At the MS2 level, Sr2AuAg [P4/mmm, #123] shows an atomic volume of 28.4 Å3/atom.

At the r2SCAN level, Pb4SnS3Se2 [Imm2, #44] (biaxial ε_∥ = -3%, (100) plane) shows an atomic volume of 26.4 Å3/atom.

According to r2SCAN, LaMgPd2Zn [I-4m2, #119] has an atomic volume of 20.3 Å3/atom.

According to LDA, ZnSiSe3 [R-3, #148] (remark: doubtful: it relaxed to a cell whose proportions differ from the given one's by over 8%) has an atomic volume of 20.2 Å3/atom.

At the r2SCAN+rVV10 level, ScAgTiS4 [Imma, #74] shows an atomic volume of 20.4 Å3/atom.

According to HSE06, Cu6SnWS8 [F-43m] has an atomic volume of 20.2 Å3/atom.

At the r2SCAN+SOC level, Zr2N2S [I4/mmm, #139] shows an atomic volume of 20.6 Å3/atom. Experimentally, Zr2N2S (P-3m1) has a volume of 14.43 Å³/atom (diffraction).

At the r2SCAN-L level, Cu3O [P-31m] shows an atomic volume of 10.9 Å3/atom.

According to PBEsol, MgRuO4 [Pnc2, #30] (biaxial ε_∥ = +1.6%, (001) plane) has an atomic volume of 10.6 Å3/atom.

According to PBEsol, MoMnIrNi [Pmmm, #47] (remark: doubtful) has an atomic volume of 12.7 Å3/atom.

According to PBEsol, Au3AgZn4 [R-3m] (at 10 GPa) has an atomic volume of 14.3 Å3/atom.

According to EAM (force field), Pt2Au3 [R-3m, #166] (biaxial ε_∥ = -2%, (0001) plane) has an atomic volume of 17.1 Å3/atom.

According to r2SCAN, AgGaSe2O8 [C2/m, #12] (biaxial ε_∥ = -2%, (001) plane) has an atomic volume of 13.0 Å3/atom.

According to PET-OMAD-S+D3(BJ) (machine-learned potential), BiSb3S6 [Cm, #8] (P = 1 GPa) has an atomic volume of 22.7 Å3/atom.

At the HSE06 level, PbMgS2 [R-3m] shows an atomic volume of 21.9 Å3/atom.

At the optB88-vdW level, Mo2Ag2Cu [I4mm, #107] (P = 4 GPa) shows an atomic volume of 15.2 Å3/atom.